First-principles data

* Ca<sub>3</sub>GeO (Imma, orthorhombic): DFT (LDA) cell volume per atom 20 Å³ per atom [experimental value: Ca3GeO (Pm-3m): volume = 21.14 Å³/atom (diffraction)]